DFT results

According to HSE, SnGe$_2$ (space group P-3m1, #164) (remark: doubtful: it includes the strain energy of another functional's geometry) has a formation energy from the elements of 0.05 eV/atom.
At the SG4 level, Ti$_2$PtIrCu$_2$Al$_2$ (space group P-4m2, #115) (remark: doubtful: the average over energy may be far from the value at the Fermi level itself, and can even change the other way) shows a D(E) averaged from about 0.2 eV below to about 0.2 eV above E$_F$ of 0.634 states/eV per atom.
According to GGA-PBEsol, CaB$_2$SiO$_6$ (space group R-3, #148) has a cell volume per atom of 9.4 Å3/atom.
At the DFT-LDA level, MgMnPt$_2$ (space group Pmmm, #47) shows a cell volume per atom of 14.3 Å3/atom.
According to PBEsol+DMFT, TaW$_3$Ru$_2$ (space group Cmm2, #35) has a largest long-lived d-shell local moment in the paramagnetic state of 0.262 μB, a max. instantaneous d moment of 1.589 μB and a m*/m$_{band}$ of 1.227.
According to DFT-LDA, Y$_2$Pt$_6$B (space group Fm-3m, #225) has a computed band gap of 0.00 eV.
According to HSE06+D3(BJ), Ga$_2$SeS (space group R3m, #160) ((0001) in-plane biaxial strain of -1%) has a computed band gap of 2.17 eV.
According to Stillinger-Weber (force field), Cd$_4$SSe$_2$Te (space group P-4m2, #115) (at a pressure of 6 GPa) has a lowest Γ-point phonon frequency excluding acoustic modes (imaginary reported as negative) of 63.69 cm⁻¹.
According to GGA-PBEsol, LuZr$_3$N$_4$ (space group Pm-3m, #221) (remark: without LO-TO splitting) has a highest phonon wavenumber at q = 0 (without LO–TO splitting) of 518 cm⁻¹.
At the GGA-PBEsol level, Ge$_3$Sn (space group R3m, #160) shows a formation energy from the elements of 0.05 eV/atom.
According to HSE, ZrAgSn (space group I4mm, #107) (at the lattice parameters of ZrAgAl) has a computed band gap of 0.00 eV.
At the SG4 level, WSe$_4$ (space group P4/mcc, #124) shows a formation energy from the elements of -0.22 eV/atom.
According to BEEF-vdW, BeInAlSe$_4$ (space group I-4, #82) has an elastic-constant Debye temperature T$_D$ of 266.3 K.
According to HSE, Bi$_6$WO$_{12}$ (space group R-3, #148) has a computed band gap of 3.42 eV.
According to B1WC, AuCoS2 (space group R-3m) has a cell volume per atom of 16.3 Å3/atom.
At the r²SCAN level, Ca4IrRh3Ag2 (space group Cm) shows an average bond length from Rh to its 10 closest atoms of 2.916 Å and an average bond length from Ir to its 10 closest atoms of 2.908 Å.
According to PET-MAD-S 1.6+D3(BJ) (machine-learned potential), Al$_5$AsSb$_4$ (space group Cm, #8) has a bulk modulus B of 55 GPa.
According to HSE, SrAg$_5$ (space group P6/mmm, #191) ((11-20) in-plane biaxial strain of +3%) has a lowest Γ-point phonon frequency excluding acoustic modes (imaginary reported as negative) of 43.01 cm⁻¹.
According to HSE, Cs$_2$RbNa$_3$As$_2$ (space group R-3m, #166) has a frequency of the highest optical mode at Γ in the computed cell of 264.2 cm⁻¹.
At the BLYP level, LaRu$_2$SiAs (space group I4mm, #107) shows a D(E) averaged from about 0.2 eV below to about 0.2 eV above E$_F$ of 0.486 states/eV per atom.
According to r²SCAN, YRu$_2$Ge$_2$ (space group I4/mmm, #139) has a lowest Γ-point phonon frequency excluding acoustic modes (imaginary reported as negative) of 108.6 cm⁻¹, a 300 K lattice-scattering resistivity in the basal plane of 26.62 μΩ-cm, a c-axis ρ$_e$-ph at 300 K of 13.76 μΩ-cm, a λ$_{ep}$ of 0.301 and an electron MFP at 300 K of 7.834 nm.
At the PET-OMat-S (machine-learned potential) level, Ta$_3$W$_5$ (space group Im-3m, #229) shows a bulk modulus B of 253 GPa.
According to DFT-LDA, PbZn$_4$S$_3$Se$_2$ (space group C2/m, #12) has a computed band gap of 0.00 eV.
According to DFT-LDA, MnGa4 (space group Im-3m) has a D(E) averaged from about 0.4 eV below to about 0.4 eV above E$_F$ of 0.367 states/eV per atom and a largest local spin magnetic moment μ$_{spin}$ of 1.354 μB. Experiment gives it an ordered moment of 0.8 μB (cubic PtHg4 type, for Mn, 1.5 K, neutron powder diffraction).